Simulation summary

SevenNet-l3i5 (machine-learned potential) gives Cd1 Ga2 O6 Sn1 (#187) a minimum optical phonon frequency ω_min at the Γ point (imaginary modes negative) of -186.4 cm-1. HSE06@PBE predicts that C2 Cs2 Pt1 (#164) has a computed bandgap of 2.04 eV. revTPSS gives MnCoNiGe (F-43m) (on the lattice of MnRhNiGe) a N(E) within ~0.2 eV of E_F of 0.625 states/eV per atom, an average band velocity magnitude at E_F of 3.456 10⁵ m/s, an electron spin polarization in an energy window around E_F of -31.80 % and a largest atomic spin magnetic moment of 3.517 μB. GGA-PBE gives hexagonal Ni2In (P63/mmc) a lattice parameter a of 4.319 Å, a lattice parameter c of 5.257 Å, a mass per unit volume of 9.082 g/cm^3 and a ⟨d_NN⟩ of 2.538 Å. As measured, Ni2In (P63/mmc) has a = 4.265, c = 5.163 Å (diffraction). GGA-PBEsol predicts that cubic double perovskite Ba2CaOsO6 (+0.5% biaxial strain parallel to (111)) (remark: not the ground state) has a magnetic moment of 0.17 μ_B/atom. PBEsol+D3(BJ) predicts that Cd (#225) has a N(E) within ~0.2 eV of E_F of 0.345 states/eV per atom, an isotropic shear modulus μ (Hill approximation) of 5.41 GPa, a VRH-averaged elastic modulus E of 15.85 GPa, a stiffness matrix element C11 of 107.2 GPa, a stiffness matrix element C12 of 58.05 GPa and a stiffness matrix element C44 of 0.44 GPa. Experiment gives Cd (P63/mmc) a shear modulus of 24.12 GPa. Experiment gives Cd (hcp, P63/mmc) a Young's modulus of 62.6 GPa. HSE06@PBE gives Al6 As1 P5 (#115) (in the Ga6P5As lattice) a computed bandgap of 2.09 eV. GW (G₀W₀@PBE) gives Al2 As1 P1 (#156) (-3% strain applied along the [0001] axis) a computed bandgap of 2.24 eV. GGA-PBEsol predicts that Al1 B2 N2 P1 (#156) (remark: without LO-TO splitting) has a highest-frequency Γ mode without LO–TO splitting of 980 cm-1. GGA-PBEsol gives Al1 In1 N2 (#156) a computed bandgap of 0.63 eV. As measured, Al0.5In0.5N (alloy, wurtzite, P63mc) has an optical gap of 2.56 eV (film, sputtered on sapphire, degenerate n-type 10^20-10^21 cm-3, Burstein-Moss shifted). DFT-LDA gives MgCd4S4Se (I-4m2) an E_form of -0.81 eV per atom. MACE-MPA-0 (machine-learned potential) gives S4 Sn1 V1 (#74) a bulk modulus K of 41 GPa. GGA-PBEsol predicts that Al1 Co1 Ni6 (#123) has an E_form of -0.20 eV per atom. GGA-PBE gives Mo1 N1 (#194) (in the NbN lattice) a minimum optical phonon frequency ω_min at the Γ point (imaginary modes negative) of 93.59 cm-1. PBE+U gives Cd3 Co1 Fe1 O6 (#167) a lattice parameter a of 9.703 Å and a lattice parameter c of 10.28 Å. revTPSS gives Fe1 Mn1 Ni2 (#65) (+2.4% biaxial strain parallel to (100)) a magnetic moment of 0.00 μ_B/atom. PBE0@PBE predicts that a nanosheet of Ge1 I6 Zn1 has a computed min. direct gap of 1.832 eV. HSE06@PBE gives Ge1 O4 Si1 (#150) (under an applied pressure of 3 GPa) a computed bandgap of 6.04 eV. GGA-PBEsol predicts that CrVO4-III (+1.6% biaxial strain parallel to (010)) (remark: not the ground state) has a first-shell O bond distance (max.) of 2.000 Å and a lattice strain perpendicular to the (010) planes of -1.615 %. GGA-PBE predicts that cubic Na2S (+1.6% biaxial strain parallel to (001)) has an atomic volume of 24.1 Å^3/atom. As measured, unstrained Na2S (Fm-3m) has a volume of 23.39 Å³/atom (diffraction). PBE+D3(BJ) predicts that Hf2 S6 Zr1 (#12) (remark: doubtful) has an average electron effective mass of 0.57 mₑ. GGA-PBE gives rutile MgF2 (#136) (-0.8% biaxial strain parallel to (001)) a static dielectric constant κ of 5.4. Experiment gives unstrained MgF2 (P42/mnm) a static permittivity of 5.1 (ceramic, hot-pressed). GGA-PBE predicts that Fe1 Ni1 (#99) (Cmm2 starting geometry) has a mass per unit volume of 8.364 g/cm^3, a ⟨d_NN⟩ of 2.504 Å, a lattice parameter a of 2.504 Å, a lattice parameter c of 10.88 Å and a minimum Ni–neighbor distance d_min of 2.504 Å. When Fe1 Ni1 (tetrataenite, P4/mmm) is measured, the density is 8.28 g/cm³. GGA-PBEsol predicts that Pb2 S1 Se1 (#166) has an E_form of -0.55 eV per atom.